Computed values

compound, symmetry, method, remark, ω_max(Γ) [1/cm], measured
chalcostibite CuSbS2, Pnma, r2SCANh, without LO-TO splitting, 350, "CuSbS2 (orthorhombic chalcostibite, Pnma): highest zone-centre phonon = 332 cm⁻¹ (film, Raman spectroscopy)"
ZnO, -, HSE06+D3, without LO-TO splitting, 566, "highest zone-centre phonon = 552 cm⁻¹ (the silent B1 mode, at 10 K, by inelastic neutron scattering, on a single crystal)"
URu2Si2, I4/mmm, MS2, without LO-TO splitting, 463, "highest zone-centre phonon = 434 cm⁻¹ (body-centred tetragonal, single crystal, 300 K, Raman scattering)"
fluorite EuF2, -, PBE+D3, without LO-TO splitting, 276, -
γ-CuI, F-43m, PBE, without LO-TO splitting, 122, "highest zone-centre phonon = 133 cm⁻¹ (single crystal, 80 K, Raman)"
cubic KCoF3, -, BLYP, without LO-TO splitting, 365, highest zone-centre phonon = 422.9 cm⁻¹ (infrared reflectivity fit)
tetragonal Na3PS4, P-421c, revTPSS, without LO-TO splitting, 550, "highest zone-centre phonon = 570 cm⁻¹ (powder, 100 K, Raman)"
rock-salt TiN, Fm-3m, r2SCANh, without LO-TO splitting, 536, -
hübnerite (MnWO4), -, r2SCAN0, without LO-TO splitting, 930, highest zone-centre phonon = 885 cm⁻¹ (Raman scattering)
covellite CuS, P63/mmc, vdW-DF3-opt2, without LO-TO splitting, 431, "CuS (hexagonal covellite, P63/mmc): highest zone-centre phonon = 474.6 cm⁻¹ (powder, nanostructure, Raman spectroscopy)"
CaO, -, PBE, without LO-TO splitting, 255, highest zone-centre phonon = 295 cm⁻¹ (infrared dielectric response)
calcite-type FeBO3, -, r2SCAN, without LO-TO splitting, 1216, -